First-principles data

Calculations on the (001) surface of ZrVGe in I4/mmm (14.4 Å film) with PBEsol+SOC yield an average DOS within approximately ±0.2 eV of the Fermi level of 0.666 states/eV per atom.
With PET-OMAD-S (machine-learned potential), we obtain for the (100) Au2SnBi surface in Pmmn, no. 59 (4.4-Å-thick slab) (remark: doubtful) a surface energy per unit area of 0.62 J/m2.
Calculations on the Mg_Si defect in MnP-type PtSi (1 of 16 replaced) with MACE-MPA-0 (machine-learned potential) yield a substitution energy of -0.41 eV.
Calculations on Pb2CdSe3 in P-3m1 with HSE12 yield a calculated E_gap of 1.14 eV.
Calculations on Nb2Mn3Si in P63/mmc with DFT-PBEsol yield an average DOS within approximately ±0.4 eV of the Fermi level of 1.063 states/eV per atom, a spin polarisation near the Fermi level of 44.15 %, a VRH shear modulus G of 105.4 GPa, a Young's modulus (Voigt–Reuss–Hill average) of 275.9 GPa, a second-order elastic constant C11 of 379.0 GPa and a second-order elastic constant C12 of 190.7 GPa.
With PET-OMAD-S (machine-learned potential), we obtain for In2GaBP4 in Pmm2, no. 25 a bulk elastic modulus of 82 GPa.
With DFT-HSE06, we obtain for Co2AgAl3 in P4/mmm, no. 123 a second-order elastic constant C33 of 163.7 GPa, a second-order elastic constant C44 of 66.75 GPa, a Poisson's ratio (Hill) of 0.259, a longitudinal sound speed in the polycrystalline material of 6.141 km/s, a transverse elastic wave velocity in the polycrystal of 3.503 km/s and a Debye characteristic temperature from elastic data of 493.1 K.
Calculations on Ti substituting for Zr (site 2 of 2) in CaSc2Zr3N6 in P-1 (1 in 9) with DFT (LDA) (remark: doubtful: it includes the strain energy of another functional's geometry) yield a substitution energy of 0.55 eV.
As measured, LaNbO4 (monoclinic fergusonite, C2/c) has a band gap of 4.35 eV (powder, UV-vis diffuse reflectance). With BEEF-vdW, we obtain for t-LaNbO4 a calculated largest gap near E_F of 4.279 eV and a calculated energy gap between occupied and unoccupied states of 4.279 eV.
Calculations on TiMo6 in Fmmm, no. 69 with HSEsol yield an average DOS within approximately ±0.2 eV of the Fermi level of 0.560 states/eV per atom.
With PET-OMat-S (machine-learned potential), we obtain for the Li_Si defect in CsCl-type RuSi in Pm-3m, no. 221 (1 of 16 replaced) a substitution energy of -0.40 eV.
Calculations on Sc2STe2 in Cm with PET-OMat-S+D3(BJ) (machine-learned potential) yield an enthalpy of formation of -1.32 eV atom⁻¹.
With DFT-HSE06, we obtain for the (10-10) surface of Mg3Y3Pt2Al in P-62m (6.4 Å film) (remark: doubtful: it includes the strain energy of another functional's geometry) a surface energy per unit area of 1.24 J/m2.
With DFT-r2SCAN, we obtain for a neutral Sn vacancy in Sn3PtS7Te in R3m (24-atom cell, from the pure elements) a formation energy of 2.16 eV.
Calculations on the (100) surface of Sr2CeO4 in Pbam (12.1 Å film) with DFT-r2SCAN yield a surface energy per unit area of 1.19 J/m2.
Calculations on BaTiN2 in P4/nmm, no. 129 with DFT-r2SCAN yield an a-axis lattice constant of 3.988 Å, a cell parameter along the c axis of 8.039 Å, a crystal density of 5.538 g/cc, a ⟨d_NN⟩ of 2.140 Å and a mean shortest distance from N to any other atom of 1.956 Å.